Simulation summary

[MACE-MPA-0 (machine-learned potential)] YAl2 (space group P6/mmm), +2% (0001) biaxial strain, out-of-plane dimension fixed: lowest optical phonon at the zone centre (negative if imaginary) = 144.2 cm⁻¹
[AM05] BaLaCoO4 (space group I4mm): density of states within about 0.2 eV of the Fermi level = 0.391 states/eV per atom, spin polarisation near the Fermi level = -67.49 %, largest spin moment on one atom = 1.905 μB
[AM05] Be5Pt (space group F-43m), -3.6% (001) biaxial strain, out-of-plane dimension fixed: energy relative to the unstrained cell = 36.38 meV/atom, mean in-plane stress, positive in tension = -20.06 GPa
[DFT (PBEsol)] FeAl (space group Imma), +1% biaxial strain in the (001) plane: density of states within about 0.2 eV of the Fermi level = 0.799 states/eV per atom, mean Fermi velocity = 2.953 10⁵ m/s, spin polarisation near the Fermi level = -37.07 %, largest spin moment on one atom = 1.838 μB, energy relative to the unstrained cell = 2.208 meV/atom, mean in-plane stress, positive in tension = 2.854 GPa [lab value: unstrained FeAl (Pm-3m): ordered moment = 0 μB (for Fe)]